Simulation summary

When Y6AsP4Bi [C2/m] (+1.6% uniaxial strain along [001], other dimensions held) is calculated with PBEsol, the calculated band gap is 0.00 eV.

When NbHf2ScO8 [I-4m2, tetragonal] (lattice parameters set to AlHf2NbO8 values) is calculated with HSE06, the calculated band gap is 4.58 eV.

When Al3In4N6Sb [R3m, rhombohedral] is calculated with PBEsol, the calculated band gap is 0.00 eV.

We ran PBEsol+U on Rb2VF4 [I4/mmm] (spins 120° spiral) and found that its calculated band gap is 2.30 eV.

We ran MS-PBEl on MnCrO2F2 [Cmmm, orthorhombic] and found that its calculated band gap is 0.00 eV.

We ran r2SCAN+rVV10 on Al2GaInP2SbAs [Cm, monoclinic] (-3% biaxial strain parallel to (010)) and found that its calculated band gap is 0.50 eV.

We ran B1WC on C3Se2 [Cmce, orthorhombic] and found that its calculated band gap is 2.07 eV.

We ran HSE06 on NaRb3S2 [P-4m2, tetragonal] and found that its calculated band gap is 2.78 eV.

We ran PBEsol on corundum-type In2O3 (uniaxial strain ε = -1.5% along [1-100]) and found that its calculated band gap is 1.11 eV. As measured, unstrained In2O3 (corundum (α), R-3c) has an optical gap of 3.7 eV.

We ran rev-vdW-DF2 on NbAs [I41md] and found that its calculated band gap is 0.00 eV. Measurements on it find a band gap of 0 eV (metallic, no gap).

When B2Al2AsSb3 [Fmm2, orthorhombic] is calculated with BLYP, the calculated band gap is 0.00 eV.

We ran optB86b-vdW on Fe2Pt [P-3m1] and found that its calculated band gap is 0.00 eV.

When Ag3P11 [Cm, monoclinic] is calculated with HSEsol, the calculated band gap is 1.46 eV.

When SnMoNbC [P-3m1, trigonal] is calculated with PBEsol, the calculated band gap is 0.00 eV.

When GaIn3O [Pm-3m, cubic] is calculated with sX-LDA, the calculated band gap is 0.00 eV.

When Rh3Zn2Sb [P-3m1] (-2.4% uniaxial strain along [11-20], other dimensions held) is calculated with LDA, the calculated band gap is 0.00 eV.

We ran r2SCAN on η-Sn4Au [Ccce, orthorhombic] (+1% biaxial strain parallel to (001)) and found that its calculated band gap is 0.00 eV.

When TiC [P-6m2, hexagonal] is calculated with r2SCAN, the calculated band gap is 0.00 eV.

When Pt3RhCoLa [Imma, orthorhombic] is calculated with HSE06 (remark: not the ground state), the calculated band gap is 0.00 eV.

We ran HSE06 on wurtzite GaAs [P63mc, hexagonal] (-3% biaxial strain parallel to (11-20)) and found that its calculated band gap is 1.12 eV. As measured, unstrained GaAs (phase not stated) has a band gap of 1.42 eV (crystalline material).

When Cr2Ba3O8 [R-3m, rhombohedral] (+2.25% biaxial strain parallel to (10-10)) is calculated with r2SCAN (remark: doubtful: the gap is so narrow that the bands may be crossed or inverted), the calculated band gap is 0.13 eV.

When ZrCu2BeS4 [Fmm2, orthorhombic] is calculated with HSE06, the calculated band gap is 2.30 eV.

When InV5C2 [Immm, orthorhombic] (lattice parameters set to V5AlC2 values) is calculated with HSEsol, the calculated band gap is 0.00 eV.

We ran r2SCAN+rVV10 on MoCu2I6 [R-3, rhombohedral] and found that its calculated band gap is 0.00 eV.

When GaAlZn2Au4La2 [C222, orthorhombic] (+3.6% [100]/[010] shear strain) is calculated with r2SCAN, the calculated band gap is 0.00 eV.

We ran vdW-DF2 on BiAlMg2O6 [R3, rhombohedral] ((0001) biaxial strain, ε_∥ = +1.6%, ε_⊥ = 0) and found that its calculated band gap is 1.69 eV.

We ran WC on SnAlFe6 [P4/mmm, tetragonal] and found that its calculated band gap is 0.00 eV.

We ran r2SCAN+SOC on GeBi2Te4 [I-4m2, tetragonal] and found that its calculated band gap is 0.00 eV. In the lab, GeBi2Te4 (alloy, R-3m) shows a band gap of 0.18 eV (10 K, photon-energy-dependent ARPES).

When antiperovskite Ba3SnO [Pm-3m] is calculated with r2SCANh+SOC, the calculated band gap is 0.55 eV.

We ran evGW0@r2SCAN on Zn4BeMgS6 [Cm, monoclinic] and found that its calculated band gap is 4.45 eV.

We ran PBE0 on Zn4P6N12S [I-43m, cubic] and found that its calculated band gap is 6.56 eV.

When SbO2 [C2/c] (on the lattice of BiO2) is calculated with HSE06, the calculated band gap is 2.78 eV. In experiments on unstrained SbO2 (Pna21), the band gap is 3.26 eV (powder, UV-vis absorption at room temperature).